According to GGA-PBEsol, rhombohedral LaFeO3 in R-3c (at 5 GPa) (remark: doubtful) has an average volume per atom of 10.8 Å3/atom. Measurements on LaFeO3 (Pnma) at ambient pressure find a volume of 12.10 Å³/atom (50 K, diffraction).
According to GGA-PBEsol, Br3Ca3Sb in Pm-3m, no. 221 has a hole effective mass (harmonic mean over directions) of 0.305 m₀, an isotropic shear modulus μ (Hill approximation) of 20.71 GPa, a Young's modulus E in the Hill approximation of 51.39 GPa, an elastic constant C11 of 79.40 GPa and an elastic constant C12 of 9.82 GPa.
According to r²SCAN, AlO2Rb in I-42d, no. 122 has a conduction-band effective mass of 0.39 m₀.
According to GGA-PBEsol, Fe5Ni in P4/mmm, no. 123 (+3% uniaxial deformation along [001], cell otherwise fixed) (remark: not the ground state; without LO-TO splitting) has a highest phonon wavenumber at q = 0 (without LO–TO splitting) of 304 cm^-1.
According to rev-vdW-DF2, O2SrTl2 in R-3m, no. 166 (remark: doubtful: two programs disagree under rev-vdW-DF2) has a polycrystalline Poisson's ratio ν (Hill average) of 0.272.
At the HSE level, Nb3C2 in P-3m1 shows an average volume per atom of 12.9 Å3/atom.
According to GGA-PBEsol, ordered In0.75Al0.25As0.5Sb0.5 in Pmm2, no. 25 has an average volume per atom of 29.9 Å3/atom.
At the PET-OMAD-S (machine-learned potential) level, Al2CuPd in P4/mmm, no. 123 (at the lattice parameters of PdCuZn2) shows a lowest ω_opt(Γ) (< 0 if imaginary) of 92.32 cm^-1.
At the r²SCAN level, AsB4P2Sb in P-4m2, no. 115 (remark: without LO-TO splitting) shows a highest phonon wavenumber at q = 0 (without LO–TO splitting) of 752 cm^-1.
At the HSE level, AuCCrSc2 in P4/mmm, no. 123 (at 4 GPa) shows a magnetization M of 0.51 μ_B/atom.
According to r²SCAN, CaAgGa2Si in Imm2 (on the lattice of CaCuGa2Si) has a total EPC strength λ of 0.264 and an electronic mean free path at T = 300 K of 17.88 nm.
At the DFT-LDA level, O4TaY in I-4m2, no. 119 shows a hole effective mass (harmonic mean over directions) of 2.878 m₀, an isotropic shear modulus μ (Hill approximation) of 29.62 GPa, a Young's modulus E in the Hill approximation of 84.27 GPa, an elastic constant C11 of 370.9 GPa and an elastic constant C12 of 99.05 GPa. In experiments on O4TaY (P2/c), the Young's modulus is 182 GPa (film, nanoindentation).
At the r²SCAN+rVV10 level, Cs2I4InNa in P2/m, no. 10 shows an average volume per atom of 46.0 Å3/atom.
At the vdW-DF3-opt2 level, BaSr2Mg in Fm-3m shows a ΔEf of 0.02 eV atom⁻¹.
At the PET-OMAD-S (machine-learned potential) level, Os4Si3Ge in R3 (on the lattice of V4Si3Ge) (remark: without LO-TO splitting) shows a highest phonon wavenumber at q = 0 (without LO–TO splitting) of 468 cm^-1.
At the r²SCAN+D3(BJ)+SOC level, TiPtGe in P63/mmc shows an average volume per atom of 15.1 Å3/atom.